Simulation summary

Formula, Space group, System, Method, Atomic volume [Å³/atom], lab value
Au8MnCu3, C2/m, -, r2SCAN, 15.9, -
Nb2VAu9, P-3m1, -, HSE06, 17.9, -
SrAgBi, I41md, at 4 GPa, r2SCAN, 29.1, SrAgBi (P63/mmc) at ambient pressure: volume = 29.10 Å³/atom (diffraction)
TaNiSi, F-43m, -, PBEsol, 14.7, -
ScTi2Ga4, I4/mmm, -, PBEsol, 16.4, -
ZrV4Mo, F-43m, -, PBEsol, 14.9, -
W2MoPt, P4/mmm, -, PET-MAD-S 1.6 (machine-learned potential), 15.5, -
InAl3N3Sb, P3m1, -, LDA, 15.3, -